DFT results

ordered AlP0.5As0.5 (P-4m2, #115) | RPBE (remark: without LO-TO splitting) | top zone-centre optical mode: 403 cm-1
osbornite (TiN) | r2SCAN | electronic density of states at the Fermi level N(E_F): 0.415 states/eV per atom | average electron speed at the Fermi level: 7.276 10⁵ m/s
wurtzite ZnS, started as wurtzite | PBE | atomic volume: 20 Å³/atom; vs expt.: volume = 19.81 Å³/atom (diffraction)
ordered Cd0.2Zn0.8S0.2Se0.8 (R3m, #160), +1.5% uniaxial strain along [0001] | PBE | strain energy: 1.391 meV atom⁻¹ | uniaxial stress (+ tensile, − compressive): 1.325 GPa
MoAl (Cmmm, #65), +3% uniaxial strain along [100] | r2SCAN | d_max from Al to its first coordination shell: 3.378 angstrom | average strain perpendicular to the loading direction: -1.066 %
L12 PtFe3 (Pm-3m) | LAK | magnetic moment per atom: 2.4 μ_B/atom; vs expt.: saturation moment per atom = 2.15 μB
Sc2AlN3 (I4/mmm, #139), +3% uniaxial strain along [110], other dimensions held | SevenNet-0+D3(BJ) (machine-learned potential) | strain energy: 11.80 meV atom⁻¹ | uniaxial stress (+ tensile, − compressive): 11.22 GPa
HfTeO4 (Cmmm) | MACE-MPA-0+D3(BJ) (machine-learned potential) | Voigt–Reuss–Hill shear modulus: 59.51 GPa | Young's modulus (Voigt–Reuss–Hill average): 161.1 GPa | Poisson's ratio (Voigt–Reuss–Hill average): 0.354 | polycrystalline longitudinal elastic wave velocity v_l: 5.880 km s⁻¹ | transverse acoustic velocity v_T in polycrystalline form: 2.798 km s⁻¹ | Debye characteristic temperature from elastic data: 393.8 K
La4LuSc3O12 (P-1, #2), +2% uniaxial strain along [001], other dimensions held | r2SCAN | strain energy: 3.607 meV atom⁻¹ | uniaxial stress (+ tensile, − compressive): 4.569 GPa
ZrHfC2 (P4/mmm) | PET-OMat-S (machine-learned potential) | Voigt–Reuss–Hill shear modulus: 161.1 GPa | Young's modulus (Voigt–Reuss–Hill average): 391.4 GPa | elastic constant C11: 437.5 GPa | elastic constant C12: 140.7 GPa | elastic constant C13: 107.8 GPa | elastic constant C33: 471.8 GPa
InAlO3 (Cc, #9) | BLYP | calculated smallest direct gap: 2.135 eV
V2MnFe (P4/mmm, #123) | vdW-DF-C09 | magnetic moment per atom: 0.1 μ_B/atom
NaScCrO4 (P21) | r2SCAN | magnetic moment per atom: 0.3 μ_B/atom
CuZn3O4 (Cm, #8) | PBEsol | calculated band gap: 0.0 eV
MoReS4, 2D slab | PBE | work function: 4.5 eV
cubic perovskite LaAlO3, +1% uniaxial strain along [110] | PBE | atomic volume: 11 Å³/atom; vs expt.: unstrained LaAlO3 (Pm-3m): volume = 11.11 Å³/atom (diffraction)
Ta2VMn3Ga3 (Ima2, #46) | PBE | formation energy: -0.1 eV atom⁻¹
W2MoO9 (Cmmm, #65), +3.6% biaxial strain in the (001) plane, other dimensions held | PBEsol | average nearest-neighbour interatomic distance: 1.929 angstrom | shortest Mo–neighbor distance in the first coordination shell: 1.901 angstrom | d_max from Mo to its first coordination shell: 1.956 angstrom
η2-AlCu (C2/m), -0.8% uniaxial strain along [100] | PBEsol | electronic DOS in a window of about ±0.2 eV centered on the Fermi energy: 0.206 states/eV per atom | strain energy: 0.535 meV atom⁻¹ | uniaxial stress (+ tensile, − compressive): -1.514 GPa
Pt3Al (Pm-3m, #221) | CHGNet 0.3.0 (machine-learned potential) | bulk modulus K: 200 GPa
Hf4CP3 (Pmmm) | PBEsol (remark: doubtful: it includes the strain energy of another functional's geometry) | formation energy: -1.1 eV atom⁻¹
Sc2InN3 (P-3m1), -1% uniaxial strain along [0001] | GW (G0W0 from PBE) | calculated band gap: 2.1 eV
HfVO4 (P-42_1m, #113), spins ferromagnetic | TPSS | magnetic moment per atom: 0.2 μ_B/atom
ordered Cd0.5Zn0.5S (P-4m2, #115), -1% uniaxial strain along [110] | PBEsol | hole effective mass m_h* harmonically averaged over directions: 0.330 mₑ | strain energy: 0.241 meV atom⁻¹ | uniaxial stress (+ tensile, − compressive): -0.359 GPa